crystal; space group; case; method; volume [Å³ per atom]; experiment
tetragonal Al4InSb5; I-4, no. 82; -; DFT (r2SCAN); 30.6; -
monoclinic As2Ga2In2PSb; Pm, no. 6; -; hybrid DFT (HSE06); 26.4; -
cubic dirubidium sulfide; -; -; WC; 37.8; volume 37.31 Å³/atom (diffraction)
rhombohedral B4InP5; R3m, no. 160; -; PET-OMat-S (machine-learned potential); 14.4; -
Ta2V3CN4; P3m1; -; hybrid DFT (HSE06); 9.5; -
α-AuF6O2; -; under 3 GPa; vdW-DF-C09; 11.5; AuF6O2 (P-1) at ambient pressure: volume 13.27 Å³/atom (diffraction)
rock-salt vanadium(IV) carbide; Fm-3m, no. 225; -; MS-B86bl; 9.0; volume 9.14 Å³/atom (diffraction)
rhombohedral La2PtTe; R-3m, no. 166; -; HSE03; 31.1; -
rhombohedral AlGaIn3N5; R3m, no. 160; (10-10) biaxial strain, ε = -3%; DFT (r2SCAN); 13.2; -
tetragonal AgCa8Cd3; P422, no. 89; -; PET-MAD-S 1.6 (machine-learned potential); 33.2; -
rhombohedral I6K2ScTl; R3, no. 146; -; DFT (r2SCAN); 45.3; -
tetragonal BiF4K; P4/mmm, no. 123; -; hybrid DFT (HSE06); 16.6; -